Simulation summary

Crystal & Symmetry & System & Theory & Result & measured \\
\hline
cubic Tm4Ir3Pt9 & Pm-3m, No. 221 & - & BEEF-vdW & E_form -0.91 eV atom⁻¹ & - \\
hexagonal BaPt2Sn (0001) surface & P63/mmc, No. 194 & alternate slab termination & DFT (r2SCAN) & surface formation energy 0.90 J m⁻² & - \\
Pb3HfO8 & P2/c & - & hybrid DFT (HSE06) & V/N 13.2 Å^3/atom & - \\
trigonal InSiAsO6 & P-31c, No. 163 & - & DFT (r2SCAN) & E_form -2.05 eV atom⁻¹ & - \\
Zn3FeO4 & Pmn21 & - & r²SCAN+U & shear modulus of elasticity 32 GPa; elastic modulus 89 GPa & - \\
Ni6GeSi & P4/mmm & - & DFT (r2SCAN) & computed band gap 0.00 eV & - \\
cubic Y3Ni4Sn13 & Pm-3n, No. 223 & - & r²SCAN+U & calculated density 7.76 g/cm³; density of states at the Fermi energy 0.48 per eV per atom & - \\
orthorhombic W3CoB3 & Cmcm, No. 63 & - & DFT (r2SCAN) & V/N 10.2 Å^3/atom & volume = 10.24 Å³/atom (diffraction) \\
tetragonal TiV4Ag & P4/nmm, No. 129 & - & DFT (r2SCAN) & calculated density 6.79 g/cm³; energy relative to competing phases 17 meV atom⁻¹; cohesive energy per atom 4.37 eV atom⁻¹; density of states at the Fermi energy 1.16 per eV per atom & - \\
rhombohedral BeGa2O4 & R-3, No. 148 & - & hybrid DFT (HSE06) & V/N 11.1 Å^3/atom & - \\
tetragonal Ba3Fe2TiO8 & P4/mmm, No. 123 & - & r²SCAN+U & V/N 13.8 Å^3/atom & - \\
hexagonal LuB3C3 & P-62m, No. 189 & - & DFT (r2SCAN) & V/N 10.9 Å^3/atom & - \\